First-principles data

SrNb2O6 in R3 / DFT (r2SCAN) / theoretical electronic band gap 2.7 eV [experimental value: SrNb2O6 (P21/c): band gap = 4.18 eV (powder, UV-vis diffuse reflectance absorption edge)]
Cd2ZnTeO6 in P21/c / DD-r2SCANH with spin-orbit coupling / theoretical electronic band gap 3.8 eV
SrTiSiO5 in C2/c, monoclinic / GW (G₀W₀@r2SCAN) / theoretical electronic band gap 5.2 eV
LiGa(CN)4 in P-43m, cubic / hybrid DFT (HSE06) / theoretical electronic band gap 7.9 eV